compound; symmetry; case; theory; volume [Å³ per atom]; experimental value
In2Ga3AsBi4; R3m, #160; -; PET-OMat-S+D3(BJ) (machine-learned potential); 32.7; -
TiAs (titanium arsenide); P63/mmc, #194; pressurized to 7.5 GPa; GGA-PBEsol; 15.9; -
Cs3La3TeS5; Cm, #8; -; GGA-PBEsol; 33.1; -
LuBiO3; R-3, #148; pressurized to 6 GPa; r²SCAN; 14.0; -
CsRb2Ir3S6; Cm; -1% biaxial strain in the (001) plane; r²SCAN; 21.4; -
TeO3; R-3c; -1.6% biaxial strain in the (10-10) plane; r²SCAN; 11.3; unstrained TeO3 (R-3c): volume = 11.35 Å³/atom (diffraction)
ZrMoRu; I4mm, #107; -; r2SCAN+SOC; 16.9; -
Mg2ZnO3; P-6m2, #187; (0001) biaxial strain, ε = -1%; r²SCAN; 11.0; -
L12 Pd3Sn; Pm-3m, #221; (111) biaxial strain, ε = -0.75%; r²SCAN; 15.9; unstrained Pd3Sn (Pm-3m): volume = 15.71 Å³/atom (diffraction)
MgW2Si2; P4/mbm, #127; -; BLYP; 15.4; -
AgAlO2 (silver aluminum oxide); P63/mmc, #194; (11-20) biaxial strain, ε = -0.75%; GGA-PBEsol; 10.8; unstrained AgAlO2 (P63/mmc): volume = 11.09 Å³/atom (diffraction)
ordered In0.5Al0.5P0.5Sb0.5; Pmc21, #26; -; HSE06; 27.2; -
K2CdBrCl3; Cm, #8; -; PET-OMAD-S (machine-learned potential); 28.4; -
fluorite-type radium fluoride; -; -; r²SCAN; 21.8; volume = 21.52 Å³/atom (diffraction)
SrCaAgSb; F-43m, #216; -; GGA-PBEsol; 27.8; -
YNb2Ru3; P4/mmm, #123; -; r²SCAN; 17.3; -
PdNiCuGa; I-4m2; -; GGA-PBEsol; 12.4; -
ordered Hg0.25Mg0.75S0.25Te0.75; Amm2, #38; -; r²SCAN; 31.4; -
Hf2CuNi; Amm2, #38; -; GGA-PBEsol; 16.1; -
GeSi5; P3m1; at 1.5 GPa; r²SCAN; 20.2; -
In3TeIS; P3m1; -; SevenNet-l3i5 (machine-learned potential); 31.4; -
YScGa2; Amm2, #38; -; MS-B86bl; 22.2; -
Zn3In3As2PTe3; Cm; -; MACE-MPA-0+D3(BJ) (machine-learned potential); 28.0; -
Hf2PtSe3STe2; Cm, #8; (001) biaxial strain, ε = +2%; r2SCAN+D3(BJ); 25.9; -
ZnCd3S4; P-43m; -; Stillinger-Weber (force field); 23.5; -
ordered In0.5Ga0.5Sb0.75As0.25; P3m1, #156; -; HSE06; 30.5; -
MgAgF4; P21/c, #14; -; MS1; 12.6; -
ZrSi7; Fm-3m, #225; -; r²SCAN; 15.0; -
Ca2RuRhGe2; P-4m2; -; GGA-PBEsol; 20.0; -
BaAl2SnO6; R-3, #148; -; r²SCAN; 14.2; -
SrAg2In; F-43m, #216; -; vdW-DF3-opt2; 23.8; -
CaIn2S4 (calcium indium sulfide); Cccm, #66; -; r2SCAN+D3(BJ)-ATM; 24.0; CaIn2S4 (Fd-3m): volume = 22.33 Å³/atom (diffraction)